Q: What does rVV10 give for bcc molybdenum?
A: The lattice parameter a is 3.186 Å.
When it is measured, a = 3.14 Å.

Q: What does rVV10 give for rock-salt lanthanum monotelluride?
A: The lattice parameter a is 6.543 Å.
In the lab, it shows a = 6.43 Å (NaCl structure, X-ray powder diffraction).

Q: What does PBE+D3 give for MoSi2-type Hf₂Cu?
A: The lattice parameter a is 3.145 Å and the c-axis lattice parameter is 11.053 Å.
When it is measured, a = 3.17, c = 11.133 Å (X-ray powder diffraction).

Task: estimate the LAK result for spinel CdSc₂S₄.
Answer: lattice parameter a 10.875 Å
As measured, CdSc2S4 (Fd-3m) has a = 10.733 Å (spinel).

Task: estimate the BLYP result for La₃Si₂ in #127.
Answer: lattice parameter a 8.069 Å and c-axis lattice parameter 4.552 Å
Measurements on La3Si2 (P4/mbm) find a = 7.87, c = 4.5 Å.

Task: estimate the optB86b-vdW result for tetragonal gadolinium dicarbide.
Answer: lattice parameter a 3.703 Å and c-axis lattice parameter 6.255 Å
In experiments on it, a = 3.718, c = 6.275 Å (α, tetragonal CaC2 type).

Task: estimate the SCAN result for T′-neodymium copper oxide in #139.
Answer: lattice parameter a 3.936 Å and c-axis lattice parameter 12.234 Å
Measurements on Nd2CuO4 (I4/mmm) find a = 3.94 Å.

Q: What does r²SCAN+D4 give for 1T-ZrSe2 in P-3m1?
A: The lattice parameter a is 3.796 Å and the c-axis lattice parameter is 6.265 Å.
Measurements on ZrSe2 (P-3m1) find a = 3.77, c = 6.138 Å (octahedral, metal-rich sample).